{"formula": "Co4NiSn10", "sg": "I4/mmm, #139", "xc": "GGA-PBEsol", "D_calc [g/cm^3]": 8.555, "avg. NN distance r_NN [Å]": 2.642, "a-axis length [Å]": 4.335, "lattice parameter c [Å]": 30.61, "⟨d⟩ from the Sn site to its 4 NNs [Å]": 2.653}
{"formula": "zinc blende ZnSe", "xc": "GGA-PBEsol", "calculated band-gap energy [eV]": 1.23, "observed": "band gap = 2.7 eV (p-type)"}
{"formula": "ScGa2BP4", "sg": "Pm, #6", "case": "at 8 GPa", "xc": "GGA-PBE", "a-axis length [Å]": 6.213, "cell length b [Å]": 3.567, "lattice parameter c [Å]": 6.429, "D_calc [g/cm^3]": 3.719, "avg. NN distance r_NN [Å]": 2.158, "minimum first-shell distance around P [Å]": 1.956}
{"formula": "Pr3InN", "sg": "Pm-3m", "case": "-1.6% biaxial strain in the (001) plane", "xc": "PET-OMat-S (machine-learned potential)", "atomic volume [A^3/atom]": 25.7, "observed": "unstrained Pr3InN (Pm-3m): volume = 25.14 Å³/atom (diffraction)"}
{"formula": "TiSi", "sg": "Cmmm", "case": "-2% uniaxial strain along [001]", "xc": "PET-OMAD-S (machine-learned potential)", "atomic volume [A^3/atom]": 14.0}
{"formula": "RuPtNi2Si4", "sg": "Pm, #6", "case": "+1.5% uniaxial strain along [100]", "xc": "LDA", "electronic density of states near the Fermi level (within about 0.2 eV) [states/eV per atom]": 0.320}
{"formula": "InF3", "sg": "Pm-3m", "xc": "LAK", "remark": "doubtful: it includes the strain energy of another functional's geometry", "E − E(R-3c) [meV atom⁻¹]": 24.55}
{"formula": "ordered Ga0.75Al0.25P", "sg": "Cm, #8", "xc": "GGA-PBE", "a-axis length [Å]": 14.45, "cell length b [Å]": 3.887, "lattice parameter c [Å]": 6.727, "D_calc [g/cm^3]": 3.574, "avg. NN distance r_NN [Å]": 2.382, "conventional unit-cell parameter β [degrees]": 117.7}
{"formula": "tetragonal SrSnO3", "sg": "I4/mcm, #140", "xc": "rigid-ion Morse (force field)", "E − E(Pm-3m) [meV atom⁻¹]": -3.71}
{"formula": "HfZr2CN2", "sg": "P3m1, #156", "case": "-2% biaxial strain in the (11-20) plane", "xc": "GGA-PBE", "a-axis length [Å]": 3.229, "lattice parameter c [Å]": 7.824, "D_calc [g/cm^3]": 9.273, "avg. NN distance r_NN [Å]": 2.251, "minimum first-shell distance around Hf [Å]": 2.244, "d_max from Hf to its first coordination shell [Å]": 2.316}
{"formula": "TiNbAlC", "sg": "P63mc, #186", "xc": "GGA-PBEsol", "electronic density of states near the Fermi level (within about 0.4 eV) [states/eV per atom]": 0.351, "configurational energy relative to the ordered P-3m1 structure containing 0% unlike pairs [meV atom⁻¹]": -19.92}
{"formula": "B4N3P", "sg": "Imm2, #44", "xc": "PBE+D3(BJ)", "atomic volume [A^3/atom]": 10.5}